First-principles data

PBEsol gives an isolated sheet of P (remark: without LO-TO splitting) a highest zone-center phonon frequency of 465 cm-1.
LDA predicts that CuAgInSn in P3m1, trigonal ((10-10) biaxial strain, ε = +2%) has a volume of 20.5 Å³/atom.
PBE predicts that Ti3Pd4NiSi8 in Pm, monoclinic (-1% [100] uniaxial strain) has a density of states within about 0.4 eV of the Fermi level of 0.434 states/eV per atom, an energy relative to the unstrained cell of 0.688 meV/atom and a uniaxial stress, positive in tension of -1.440 GPa.
LAK gives AlIn3PAs3 in Pm, monoclinic (P = 3 GPa) a mean electron effective mass of 0.10 m_e.
PET-OMAD-S (machine-learned potential) predicts that Sc2InAlN4 in P2/m has a shear modulus (Hill average) of 120.8 GPa, a Young's modulus (Hill average) of 303.4 GPa, a Poisson's ratio (Hill average) of 0.256, a longitudinal speed of sound in a polycrystal of 8.171 km/s, a transverse speed of sound in a polycrystal of 4.683 km/s and an elastic Debye temperature of 699.8 K.
vdW-DF-cx gives InGaAs2 in R-3m, rhombohedral a density of states within about 0.2 eV of the Fermi level of 0.568 states/eV per atom.
r²SCAN+D3(BJ) gives 3R-TaS2 (remark: without LO-TO splitting) a highest zone-center phonon frequency of 407 cm-1. In the lab, TaS2 (2H, P63/mmc) shows a highest zone-centre phonon of 404 cm⁻¹ (single crystal, 300 K, Raman spectroscopy).
SevenNet-l3i5+D3(BJ) (machine-learned potential) gives Sn3GeO8 in Immm, orthorhombic a volume of 11.7 Å³/atom.
PBE predicts that PbSnPAs in R3m, rhombohedral has a density of 5.951 g/cm³, a mean distance to the nearest neighbour of 2.713 Å, a lattice constant a of 4.741 Å, a lattice constant c of 18.57 Å and a mean distance from the As site to its 4 nearest neighbours of 2.804 Å.
PBE gives an isolated sheet of WMoTe4 (ε_biax = +2% in plane) a lowest optical phonon at the zone centre (negative if imaginary) of 68.28 cm⁻¹.
PET-OMat-S (machine-learned potential) predicts that CoNiSi2 in P4/mmm, tetragonal (-3.6% biaxial strain in (100), no Poisson relaxation) has a lowest optical phonon at the zone centre (negative if imaginary) of 145.7 cm⁻¹.
PBEsol gives theta-Al2O3 a mean electron effective mass of 0.36 m_e.
r2SCAN gives Sc2InN3 in P4/mmm, tetragonal (+4.5% [001] uniaxial strain) a calculated band gap of 0.66 eV.
PBE+D3(BJ) predicts that cubic NaMgF3 has a volume of 12.0 Å³/atom. In the lab, NaMgF3 (Pnma) shows a volume of 11.15 Å³/atom (4 K, diffraction).
GLLB-SC gives 3R-CuRhO2 a calculated band gap of 1.71 eV. Experimentally, CuRhO2 (R-3m) has a band gap of 1.9 eV (3-layer polytype, powder, absorption edge in diffuse reflectance).
PBE0@PBE gives W2MoO9 in Cmmm, orthorhombic ([010]–[100] shear strain: +2.25%) a calculated band gap of 2.46 eV.